Calculated properties

Task: estimate the HSE06 result for Sb<sub>2</sub>Ga<sub>3</sub>BP<sub>6</sub> (space group Pmm2).
Answer: theoretical energy gap 0.00 eV

Task: estimate the r²SCAN result for full-Heusler TiFe<sub>2</sub>Ge (space group Fm-3m) (at the lattice parameters of TiFe<sub>2</sub>Si).
Answer: lowest zone-center optical phonon frequency (negative if imaginary) 270.4 cm^-1

Q: What does DD-RSH-CAM give for GaPS2Se2 (space group C2)?
A: The theoretical E<sub>g</sub>^dir is 3.463 eV.

Task: estimate the PBEsol result for silicon diselenide (SiSe<sub>2</sub>) (space group I-42d) ((001) biaxial strain, ε = +2.4%) (remark: without LO-TO splitting).
Answer: highest-frequency Γ mode without LO–TO splitting 443 cm^-1
Experimentally, unstrained SiSe2 (bulk chain structure of edge-sharing tetrahedra, Ibam) has a highest zone-centre phonon of 515 cm⁻¹ (Raman).

Q: What does TASK give for CuAlSnS<sub>4</sub> (space group I-4)?
A: The hole effective mass (harmonic mean over directions) is 1.301 m₀.

Q: What does PET-MAD-S 1.6 (machine-learned potential) give for K<sub>5</sub>CuO<sub>2</sub>Te (space group P4/mmm)?
A: The B<sub>0</sub> is 25 GPa.

Q: What does TASK give for ordered HgMo<sub>0.5</sub>W<sub>0.5</sub>O<sub>4</sub> (space group C2)?
A: The CBM effective mass is 0.86 m₀.

Task: estimate the rVV10 result for WZr<sub>3</sub>Se<sub>4</sub>Te<sub>4</sub> (space group P3m1).
Answer: N(E) within ~0.4 eV of E<sub>F</sub> 0.551 states/eV per atom